Simulation summary

PtCo2Ni2Si10 (space group No. 160) | MACE-MPA-0 (machine-learned potential) | shear modulus (Hill average) 47.99 GPa | Young's modulus (Hill average) 131.7 GPa | elastic constant C11 239.4 GPa | elastic constant C12 133.4 GPa | elastic constant C13 134.4 GPa | elastic constant C33 267.1 GPa
Co2RuSi2 (space group R3m), on the lattice of Co2NiSi2 | DFT (r2SCAN) | magnetic moment 0.3 μB/atom
ZnIn2SnN4 (space group Pm) | PET-MAD-S 1.6 (machine-learned potential) | shear modulus (Hill average) 58.87 GPa | Young's modulus (Hill average) 154.7 GPa | Poisson's ratio (Hill average) 0.314 | longitudinal speed of sound in a polycrystal 5.699 km/s | transverse speed of sound in a polycrystal 2.967 km/s | elastic Debye temperature 404.6 K
PtNi6Ge (space group No. 187), FM spin arrangement | rMS-RPBEl | density of states within about 0.2 eV of the Fermi level 1.212 states/eV per atom | spin polarisation near the Fermi level -56.40 % | largest spin moment on one atom 0.483 μB
Zr6CO2 (space group No. 162) | DFT-PBEsol | lowest optical phonon at the zone centre (negative if imaginary) 108.7 cm⁻¹
Cu4NiSi2S7 (space group No. 5) | PET-OMat-S (machine-learned potential) | volume 18 Å³/atom [experiment: volume = 17.69 Å³/atom (diffraction)]
CS2 (space group Cmce), at 4 GPa | DFT (LDA) | volume 18 Å³/atom
TiCuB (space group No. 164), (0001) plane strained biaxially by +1.5% | PET-MAD-S 1.6 (machine-learned potential) | energy relative to the unstrained cell 4.393 meV/atom | mean in-plane stress, positive in tension 3.948 GPa